monoclinic hafnia, +3% equibiaxial strain in (001); DFT (PBEsol); average volume per atom 12 Å³ per atom [experimental value: unstrained HfO2 (P21/c): volume 11.53 Å³/atom (diffraction)]
Ge2SiN4 [Cc]; DFT (PBEsol); average volume per atom 11 Å³ per atom
cubic calcium zirconate [Pm-3m]; DFT (PBE); average volume per atom 14 Å³ per atom [experimental value: volume 12.99 Å³/atom (diffraction)]
TiSi2O6 [C2], -0.75% biaxial strain in the (001) plane; r2SCAN+D3(BJ); average volume per atom 14 Å³ per atom